Calculated properties

Within TASK, ordered Sn₀.₅Si₀.₂₅Ge₀.₂₅O₂ (No. 47) ((001) biaxial strain, ε_∥ = +2%, ε_⊥ = 0) is found to have a calculated smallest valence-to-conduction band gap at the same k-point of 2.136 eV.
Sn3Ge2Pb (Imm2) was studied in DFT-PBE, where its density of states within about 0.2 eV of the Fermi energy equals 0.118 states/eV per atom.
Within DFT (LDA), AlAg (R-3m) is found to have a volume per atom of 15.6 A^3/atom.
wurtzite ZnS (P63mc) was studied in GW (G0W0 from PBE), where its calculated smallest valence-to-conduction band gap at the same k-point equals 3.469 eV. As measured, it has a band gap of 3.91 eV (2H, 2 K, gap at Gamma).
Within PET-OMat-S+D3(BJ) (machine-learned potential), chalcopyrite CuInSe2 (I-42d) (+0.75% biaxial strain in the (001) plane) (remark: without LO-TO splitting) is found to have a highest-frequency Γ mode without LO–TO splitting of 210 cm^-1. Experiment gives unstrained CuInSe2 (I-42d) a highest zone-centre phonon of 212 cm⁻¹ (unpolarised far-infrared reflectivity).
Cd4TeSSe2 (P3m1) (+3% biaxial strain in the (0001) plane) was studied in Stillinger-Weber (force field), where its volume per atom equals 29.6 A^3/atom.
Within PET-OMat-S (machine-learned potential), gamma′-Ni₄N is found to have an arithmetic mean of the Voigt and Reuss shear moduli of 63.88 GPa, a polycrystalline Young's modulus (Hill) of 173.3 GPa, a C11 of 337.0 GPa, a C12 of 133.6 GPa and a C44 of 46.36 GPa.
Within DFT-PBE, zinc-blende AlP (F-43m) is found to have a volume per atom of 20.9 A^3/atom.
ordered In₀.₇₅Ga₀.₂₅S (No. 65) was studied in MACE-MPA-0 (machine-learned potential), where its E_form equals -0.40 eV per atom.
ordered ZrCoSb₀.₇₅P₀.₂₅ (No. 215) was studied in PET-OMat-S (machine-learned potential), where its lowest optical phonon frequency at Γ (imaginary shown as negative) equals 97.44 cm^-1.
Within DFT-PBEsol, ordered In₀.₂₅Ga₀.₂₅Al₀.₅N (No. 6) is found to have a volume per atom of 11.8 A^3/atom.
Within MACE-MPA-0 (machine-learned potential), Pt₃NiSi₄ (No. 6) is found to have a volume per atom of 14.5 A^3/atom.
Within DFT-PBE, WO₃ (No. 63) (uniaxially strained by -1% along [100]) (remark: doubtful) is found to have a directionally averaged hole effective mass (harmonic mean) of 1.637 m₀.
Zr₂HfCN₂ (No. 156) (uniaxially strained by -2.4% along [0001]) was studied in DFT-PBEsol, where its a equals 3.258 angstrom, its cell length c equals 7.721 angstrom, its crystal density equals 9.383 g/cm^3, its mean distance to the closest neighbouring atom equals 2.266 angstrom, its min. C–1NN distance equals 2.257 angstrom and its maximum distance from C to its first-shell neighbors equals 2.294 angstrom.
BiSbSe₃ (No. 5) was studied in DFT (r2SCAN) (remark: doubtful: it includes the strain energy of another functional's geometry), where its E_form equals -0.28 eV per atom.
Within DFT-PBEsol, rhombohedral CsGeCl₃ (No. 160) (in the unit cell of CsGeBr₃) is found to have an arithmetic mean of the Voigt and Reuss shear moduli of 4.84 GPa, a polycrystalline Young's modulus (Hill) of 10.91 GPa, a C11 of 10.92 GPa, a C12 of 0.90 GPa and a C13 of 2.75 GPa.